DFT results

crystal, symmetry, case, method, remark, result, experiment
hcp Zn, P63/mmc, -, vdW-DF-cx, -, average DOS within approximately ±0.2 eV of the Fermi level 0.171 states/eV per atom; average Fermi velocity 14.72 10⁵ m/s, -
In2AlP3, P-3m1, P3m1 order with 33% unlike pairs, DFT (PBE), -, density 4.948 g/cc; mean NN distance 2.658 Å; unit-cell parameter a 3.812 Å; cell length c 18.64 Å, -
zincblende indium monoarsenide, -, ε_biax = -2.4% in the (001) plane, DFT (PBEsol), -, ΔE vs. the undeformed cell 7.949 meV per atom; average of the two in-plane principal stresses (tension taken as positive) -1.914 GPa, -
AlInZn2O5, "P63/mmc, #194", -, DFT (PBEsol), -, ε(0) 10.2, -
SnGe2SiO8, C2/m, -1% biaxial strain in the (001) plane, MS2, -, V/N 9.6 Å³/atom, -
Ga4In3P7, "R3m, #160", -, DFT (PBEsol), -, formation energy per atom -0.28 eV/atom, -
magnesium hafnate, "Pnma, #62", -, DFT (PBEsol), -, density 7.482 g/cc; mean NN distance 2.045 Å; unit-cell parameter a 5.449 Å; unit cell dimension b 7.744 Å; cell length c 5.276 Å; mean bond length between the Hf site and its 6 nearest neighbours 2.071 Å, -
BAlNSb, Pmm2, at 12 GPa, DFT (PBEsol), -, unit-cell parameter a 2.738 Å; unit cell dimension b 3.680 Å; cell length c 5.168 Å; density 5.535 g/cc; mean NN distance 1.846 Å; shortest center-to-vertex distance in the N coordination polyhedron 1.559 Å, -
GeSn3O4, -, 2D sheet, BLYP+SOC, doubtful, electron affinity χ 2.50 eV, -
Nb3TaAs2P2, "Cm, #8", -, DFT (PBE), without LO-TO splitting, maximum zone-center phonon frequency (no LO-TO splitting) 378 cm^-1, -
Bi3As3Te4Se2, "P3m1, #156", cell parameters taken from Bi3Sb3Te4Se2, HSE06 hybrid DFT, "doubtful: the step to a band edge, which was taken from another method's bands, may not hold here", theoretical minimum direct band gap 0.425 eV, -
berlinite AlPO4, P3121, -, DFT (PBE), -, unit-cell parameter a 5.062 Å; cell length c 11.17 Å; density 2.451 g/cc; mean NN distance 1.574 Å; shortest center-to-vertex distance in the P coordination polyhedron 1.538 Å; distance from P to its farthest first-shell neighbor 1.540 Å, "a = 4.942 Å (berlinite, 298 K, X-ray diffraction), density = 2.64 g/cm³ (berlinite, natural crystal)"
half-Heusler PdMnSb, -, -, DFT (PBEsol), -, V/N 19.8 Å³/atom, volume = 20.16 Å³/atom (diffraction)
FeCo, "R-3m, #166", -, DFT (PBEsol), -, magnetic moment 2.01 μ_B/atom, Fe0.5Co0.5 (Pm-3m): saturation moment per atom = 2.42 μB (magnetization)
Ni2CoFeB2, "Fmm2, #42", -, PET-OMat-S (machine-learned potential), -, V/N 8.8 Å³/atom, -
SnGe2O6, "C2/c, #15", ε_biax = +0.5% in the (001) plane, PET-MAD-S 1.6 (machine-learned potential), without LO-TO splitting, maximum zone-center phonon frequency (no LO-TO splitting) 962 cm^-1, -
Ge2Bi2Te5, "Cm, #8", ε_biax = -2.4% in the (001) plane, DFT (PBEsol), -, distance from Ge to its farthest first-shell neighbor 3.266 Å; lattice strain Δd/d0 of the (001) planes 1.344 %, -
Zn2Cd2S3Se, "P3m1, #156", -, r2SCAN meta-GGA, -, V/N 23.0 Å³/atom, -
HgNa2O2, "I4/mmm, #139", ε_biax = +0.8% in the (001) plane, DFT (PBE), -, ΔE vs. the undeformed cell 0.316 meV per atom; average of the two in-plane principal stresses (tension taken as positive) 0.595 GPa, -
B1 tantalum(IV) carbide, -, -, DFT-LDA, -, c44 193.8 GPa; Poisson's ratio (Hill) 0.226; polycrystalline longitudinal sound velocity 6.818 km/s; polycrystalline transverse sound velocity 4.057 km/s; Debye temperature derived from elastic moduli 605.9 K, "C44 = 190 GPa (B1, single crystal, neutron data), Poisson's ratio = 0.24 (298 K), Debye temperature = 573 K (from elastic constants, per gram-atom of alloy)"
ScAlN2, R-3m, +2% uniaxial strain along [11-20], DFT (PBEsol), doubtful, effective mass of electrons 0.36 m₀, -
α-TiO, C2/m, -, GFN1-xTB (tight binding), doubtful: it relaxed to a cell whose proportions differ from the given one's by over 8%, V/N 10.8 Å³/atom, volume = 10.80 Å³/atom (diffraction)
Au2PdPt, "P2/m, #10", [001] axis strained uniaxially by +0.5%, DFT (PBE), -, distance from Pt to its farthest first-shell neighbor 2.875 Å; average lateral strain -0.181 %, -
SiCO4, "P2, #3", -, DFT (PBE), doubtful: it includes the strain energy of another functional's geometry, formation energy per atom -1.77 eV/atom, -